{"formula": "iodic anhydride", "sg": "P2_1/c, monoclinic", "case": "under biaxial strain of +3% in the (010) plane", "xc": "MACE-MPA-0 (machine-learned potential)", "volume [Å³/atom]": 17.6}
{"formula": "palladium", "xc": "DFT (PBEsol)", "volume [Å³/atom]": 14.6, "experiment": "volume = 14.75 Å³/atom (diffraction)"}
{"formula": "CoFe", "sg": "Imma", "case": "-0.8% biaxial strain in the (001) plane", "xc": "EAM (force field)", "volume [Å³/atom]": 11.2, "experiment": "unstrained CoFe (Pm-3m): volume = 11.66 Å³/atom (diffraction)"}
{"formula": "Ta3Hg intermetallic", "sg": "Pm-3m, cubic", "xc": "DFT (r2SCAN)", "volume [Å³/atom]": 18.3}
{"formula": "BAlAsSb", "sg": "R3m, rhombohedral", "xc": "DFT (PBE)", "volume [Å³/atom]": 21.1}
{"formula": "ordered Cd0.5Hg0.5S0.5Te0.5", "sg": "P3m1, trigonal", "xc": "DFT (r2SCAN)", "volume [Å³/atom]": 30.6}
{"formula": "pyrite-type palladium diselenide", "xc": "DFT (PBEsol)", "volume [Å³/atom]": 19.9, "experiment": "PdSe2 (Pbca): volume = 21.20 Å³/atom (diffraction)"}
{"formula": "NdCo9Si2", "sg": "I41/amd", "xc": "DFT (PBE)", "volume [Å³/atom]": 12.4}